With DFT-r2SCAN, we obtain for CuSnSb2 [I-42d] (1.5 GPa) a V/N of 28.8 Å³ per atom.
Calculations on In2Ga2PAs3 [F-43m] with DFT-r2SCAN yield a unit-cell edge length a of 11.69 Å, a density of 5.202 g/cm^3 and a mean nearest-neighbour distance of 2.487 Å.
Calculations on Ge3Cl2Br4 [P-3m1] ((0001) in-plane biaxial strain of +1.2%) with DFT-HSE06 yield a computed smallest valence-to-conduction band gap at the same k-point of 3.125 eV.
Calculations on MnGaAl3 [Imma] (nonmagnetic calculation) with SOGGA yield a V/N of 15.0 Å³ per atom.
Calculations on Bi2WO6 [C2/m] ((100) in-plane biaxial strain of -3%) with DFT-r2SCAN yield a computed smallest valence-to-conduction band gap at the same k-point of 2.421 eV.
With DFT-r2SCAN, we obtain for CoNiAl3 [Imm2] (-0.5% biaxial strain in the (100) plane) an electronic density of states near the Fermi level (within about 0.2 eV) of 0.576 states/eV per atom, an elastic strain energy of 0.641 meV per atom and an average in-plane stress (tensile positive) of -1.475 GPa.
Calculations on In2CrO6 [I-42m] with LAK yield a formation energy of -1.82 eV atom⁻¹.
Calculations on Fe2CoNi4 [Imm2] with PET-OMat-S (machine-learned potential) yield a bulk modulus of 175 GPa.
Calculations on α-HgS with HSE06+D3(BJ) yield a computed band gap Eg of 2.09 eV. In experiments on HgS (P3221), the band gap is 2.0 eV (α (cinnabar, hexagonal)).
Calculations on In4AlN4Sb [R3m] with PET-MAD-S 1.6 (machine-learned potential) (remark: without LO-TO splitting) yield a highest optical phonon frequency at Γ of 756 1/cm.
With GW (G0W0 from HSE06), we obtain for C15H26O3S [P1] (0.5 GPa) a computed smallest valence-to-conduction band gap at the same k-point of 7.534 eV.
With PET-OMat-S (machine-learned potential), we obtain for Fe3C [P6_322] ((0001) in-plane biaxial strain of -2.25%) an elastic strain energy of 9.604 meV per atom and an average in-plane stress (tensile positive) of -6.910 GPa.
With rev-vdW-DF2, we obtain for FeCl2F6 [R-3] (at 3 GPa) a computed band gap Eg of 0.00 eV.
With TM, we obtain for In2Sn7 [P-31m] ((0001) in-plane biaxial strain of +1%) an electronic density of states near the Fermi level (within about 0.2 eV) of 0.465 states/eV per atom.
Calculations on ZrMo2O8 [C2/m] (+1.6% strain along [001], no Poisson relaxation) with r2SCAN+D3(BJ) yield a mean nearest-neighbour distance of 1.790 Å, a minimum first-shell coordination distance d_min of O of 1.717 Å and a longest O–X distance (X = first-shell neighbor) of 1.795 Å.
With DFT-HSE06, we obtain for SrTa2As2O11 [Cm] (lattice parameters set to SrTa2V2O11 values) a computed band gap Eg of 4.15 eV.
With DFT-r2SCAN, we obtain for BeCd2SSe2 [Imm2] a bulk modulus of 63 GPa.
Calculations on LaAg2BiO2Se2 [P4mm] with DFT-r2SCAN yield a computed band gap Eg of 0.73 eV.
Calculations on orthorhombic SiS2 ((010) in-plane biaxial strain of -1.5%) with RS-DDH yield an extinction coefficient at 589 nm of 0.000.
Calculations on TiWNi2Si2 [P2_1/m] with MS0 (remark: doubtful: it includes the strain energy of another functional's geometry) yield a formation energy of -0.52 eV atom⁻¹.
Calculations on Ga6AlNSb6 [Imm2] with DFT (LDA) yield an electronic density of states near the Fermi level (within about 0.4 eV) of 0.104 states/eV per atom.
Calculations on CuIn2SbSe2 [I-4m2] with MACE-MPA-0 (machine-learned potential) yield a bulk modulus of 46 GPa.
Calculations on body-centered cubic Pb (ε_[001] = -0.5%, uniaxial) with MEAM (force field) yield a V/N of 27.7 Å³ per atom. In the lab, unstrained Pb (Fm-3m) shows a volume of 30.32 Å³/atom (diffraction).
With DFT-r2SCAN, we obtain for PtPd2Zn6 [C2/m] ((001) in-plane biaxial strain of -0.75%) a V/N of 14.0 Å³ per atom.
With DFT (LDA), we obtain for MnS2 [P-3m1] a formation energy of -0.64 eV atom⁻¹. In the lab, MnS2 (Pa-3) shows a formation enthalpy of -53.5 kcal/mol (298 K).
With PET-OMat-S (machine-learned potential), we obtain for Cd4SSe2Te [I-42m] a V/N of 30.4 Å³ per atom.
With rVV10, we obtain for Sb2Se2Te [R-3m] (ε_[11-20] = +1%, uniaxial) an elastic strain energy of 0.495 meV per atom and a uniaxial normal stress (compression negative) of 0.524 GPa.
Calculations on Ca5N2SeS [Cm] with HLE17 yield a computed band gap Eg of 2.32 eV.
With DFT-r2SCAN, we obtain for CsRbMgI4 [Cmmm] a V/N of 45.4 Å³ per atom.
With DFT-r2SCAN, we obtain for Al3B4N6As [R3m] an electronic density of states near the Fermi level (within about 0.4 eV) of 0.051 states/eV per atom.
Calculations on Si2H7NS [Cc] ((001) in-plane biaxial strain of -0.75%) with DFT (LDA) (remark: doubtful: the cells may differ in a second way, such as a distortion that only some of them made, so their differences needn't come from the stated change) yield a directional harmonic mean hole mass ⟨1/mh*⟩⁻¹ of 1.420 mₑ.
Calculations on Nb6GeSb [Pm-3] with DFT-PBEsol yield a V/N of 17.3 Å³ per atom.